DFT results

With PBE, we obtain for tetragonal TiZrSr2O6 (#99) a lowest ω_opt(Γ) (< 0 if imaginary) of -68.43 cm-1, an average high-frequency dielectric constant of 4.924, a polarization-averaged long-wavelength refractive index of 2.219 and a birefringence (ne − no) of -0.092.

Calculations on orthorhombic ZnMgF4 (#65) (ε_biax = -1.5% in the (001) plane) with revPBE yield a ΔE vs. the undeformed cell of 2.413 meV per atom and a mean in-plane stress (negative in compression) of -2.183 GPa.

With GFN1-xTB (tight binding), we obtain for monoclinic SiGe (#8) a mh* (harmonic average over directions) of 0.171 m0.

With HSE06+D3(BJ), we obtain for tetragonal Au2AgN (#123) (ε_biax = +0.5% in the (001) plane) a calculated min. direct gap of 1.169 eV.

Calculations on tetragonal AlScInLaO6 (#82) with SevenNet-l3i5 (machine-learned potential) yield a lowest ω_opt(Γ) (< 0 if imaginary) of -190.6 cm-1.

With revPBE, we obtain for GaAlNP (Pmm2) a calculated electronic band gap of 0.00 eV.

Calculations on cubic TiSiO4 (#216) (at 5 gigapascals) with r2SCAN yield a lowest ω_opt(Γ) (< 0 if imaginary) of -124.6 cm-1.

Calculations on rhombohedral ZnGeN2 (#160) ([11-20]–[1-100] shear strain: +0.75%) with SevenNet-l3i5 (machine-learned potential) yield a lowest ω_opt(Γ) (< 0 if imaginary) of 121.0 cm-1.

With r2SCAN, we obtain for trigonal SnCdCu2O4 (#164) an electronic density of states near the Fermi level (within about 0.2 eV) of 0.550 states/eV per atom and a max. atomic spin moment ms of 0.000 Bohr magnetons.

With r2SCAN+rVV10, we obtain for CsCl-type AlCo (same cell size and shape as CoFe) an electronic density of states near the Fermi level (within about 0.2 eV) of 0.427 states/eV per atom, an avg. Fermi velocity vF of 3.297 10⁵ m/s, a spin polarization around the Fermi energy of 57.42 %, a GH of 116.0 GPa, a Young's modulus E in the Hill approximation of 288.6 GPa and a C11 of 283.5 GPa. As measured, unstrained AlCo (B2, Pm-3m) has a Young's modulus of 294 GPa.

Calculations on orthorhombic SnSeO4 (#62) with r2SCAN+rVV10 yield a volume per atom of 15.2 Å³ per atom.

With LDA, we obtain for tetragonal InNiAuMn (#129) an electronic density of states near the Fermi level (within about 0.4 eV) of 0.529 states/eV per atom, a spin polarization around the Fermi energy of -14.46 % and a max. atomic spin moment ms of 3.549 Bohr magnetons.

With MACE-MPA-0 (machine-learned potential), we obtain for monoclinic Al2Ga3InN6 (#8) (remark: without LO-TO splitting) a highest optical phonon frequency at Γ of 738 cm-1.

With PBE, we obtain for trigonal AlGaN2 (#156) (ε_biax = +1.5% in the (0001) plane) (remark: without LO-TO splitting) a highest optical phonon frequency at Γ of 674 cm-1.

With PBE, we obtain for rhombohedral AlScO3 (#161) (remark: doubtful: the result may have an error that comes from the set-up or the analysis) an electron band mass of 2.85 m0.

Calculations on rhombohedral PtRh (#166) (ε_biax = +0.8% in the (0001) plane) with PBEsol (remark: without LO-TO splitting) yield a highest optical phonon frequency at Γ of 232 cm-1.

With r2SCAN, we obtain for Sc2Cd3SnO8 (Cm) (+3% uniaxial strain along [001], other dimensions held) (remark: doubtful) a ΔE vs. the undeformed cell of 6.820 meV per atom.

Calculations on monoclinic Hf3SiO8 (#12) (ε_biax = -1% in the (010) plane) with PBE yield a volume per atom of 11.3 Å³ per atom.

Calculations on Cs2Ge2Cl5Br (Cmmm) with PBEsol yield a theoretical density of 3.807 g/cm3, a nearest-neighbor distance averaged over all atoms of 2.832 angstrom, a unit-cell edge length a of 10.43 angstrom, a unit-cell edge length b of 10.69 angstrom, a lattice constant c of 5.229 angstrom and a ⟨d⟩ from the Ge site to its 6 NNs of 2.632 angstrom.

Calculations on hexagonal MnTe (#194) (ε_biax = -1% in the (0001) plane) with PBE yield a volume per atom of 23.9 Å³ per atom. In experiments on unstrained MnTe (Fm-3m), the volume is 26.73 Å³/atom (diffraction).

Calculations on γ-MoC (#187) with PBE yield a volume per atom of 10.4 Å³ per atom.

With HSE03, we obtain for orthorhombic Ti2ScKO6 (#38) a calculated electronic band gap of 3.63 eV.

Calculations on orthorhombic Ni5CuFe2 (#47) with SevenNet-0 (machine-learned potential) (remark: without LO-TO splitting) yield a highest optical phonon frequency at Γ of 277 cm-1.

With rev-vdW-DF2, we obtain for trigonal ReTe2 (#164) a volume per atom of 25.3 Å³ per atom.